Simulation summary

GGA-PBE run on SnGeO4(0 0 1) surface (space group P21/c), 9.9 Å thick layer finished: ionization potential = 7.55 eV
EAM (force field) run on CoNiPd2 (space group Pmm2) finished: Hill shear modulus = 49.53 GPa, VRH-averaged elastic modulus E = 135.5 GPa, highest Γ-point phonon frequency of the simulation cell = 260.1 cm-1, VRH Poisson's ratio = 0.368, longitudinal sound velocity vl (polycrystalline) = 4.767 km/s, aggregate shear-wave velocity VS = 2.178 km/s
GGA-PBEsol run on WC-type niobium nitride finished: cell volume per atom = 10.6 A^3/atom; vs measured: volume 10.44 Å³/atom (diffraction)
r²SCAN run on NbTaC (space group P3m1) finished: N(E) within ~0.2 eV of EF = 0.255 states/eV per atom
r²SCAN run on ZnCuSTe (space group R3m), Sb_Zn, with 14.3% antimony finished: a = 3.966 angstrom, lattice parameter c = 20.11 angstrom, mean dopant–neighbour distance over the 3 closest atoms = 2.659 angstrom, relative change in volume per atom = 3.369 %
GGA-PBEsol run on tungsten, V_W[0], supercell size: 32 atoms, reference: pure elements finished: energy of formation = 3.55 eV; vs measured: W (bcc, Im-3m): vacancy formation energy 3.6 eV (quenching)
GGA-PBEsol run on NbVN2(11-20) surface (space group P3m1), 7.8 Å thick layer finished: calculated band gap = 0.00 eV
r²SCAN run on GaAl3O6 (space group Cm), Zn_Al (site 1 of 3), sublattice concentration 1/9 finished: total magnetization of the cell = 1 μB, maximum local spin moment = 0.144 μB
GGA-PBEsol run on CaZrCo4Si4 (space group C2/m), (010) surface, 3.8 Å film finished: mean distance to the closest neighbouring atom = 2.313 angstrom, slab thickness between the outermost nuclei = 2.483 angstrom, shortest nearest-neighbor distance = 2.202 angstrom
r²SCAN run on delafossite CoPdO2, V_Co[0], 28-atom supercell finished: N(E) within ~0.4 eV of EF = 0.364 states/eV per atom, spin polarization near the Fermi level = -35.57 %, total magnetization of the cell = 2.331 μB, maximum local spin moment = 0.178 μB
GGA-PBE run on wurtzite beryllium oxide(10-10) surface (space group P63mc), 14.0 Å thick layer finished: ionization potential = 6.84 eV
r²SCAN run on vacancy-ordered double perovskite potassium hexabromoplatinate(IV) finished: a = 10.37 angstrom, crystal density = 4.489 g cm⁻³, mean distance to the closest neighbouring atom = 2.746 angstrom, shortest nearest-neighbor distance = 2.484 angstrom; vs measured: a = 10.38 Å (K2PtCl6 type (J1_1)), density 4.66 g/cm³ (297 K)